First-principles data

α-Sn (Fd-3m, #227) was studied in DFT (PBE), where its density of states within about 0.2 eV of the Fermi energy equals 0.088 states/eV per atom, its isotropic shear modulus μ (Hill approximation) equals 19.83 GPa, its modulus of elasticity (Hill average) equals 50.19 GPa, its C11 equals 54.59 GPa, its C12 equals 26.26 GPa and its C44 equals 24.84 GPa. Experimentally, it has a C11 of 69 GPa (semiconducting form), a C12 of 29 GPa (diamond) and a C44 of 36.2 GPa (gray tin, 300 K). Experimentally, Sn (I41/amd) has a shear modulus of 20.8 GPa (polycrystal, rolled) and a Young's modulus of 44.3 GPa (298 K). niningerite (MgS) was studied in DFT-LDA (remark: without LO-TO splitting), where its ω_max(Γ) equals 254 cm-1. In the lab, MgS (Fm-3m) shows a highest zone-centre phonon of 240 cm⁻¹ (infrared spectroscopy). CaBaO4 (P21/c) was studied in MACE-MPA-0+D3(BJ) (machine-learned potential), where its volume equals 15 Å³ per atom. PbSi5Ge6 (P3m1, #156) was studied in AM05, where its volume equals 23 Å³ per atom.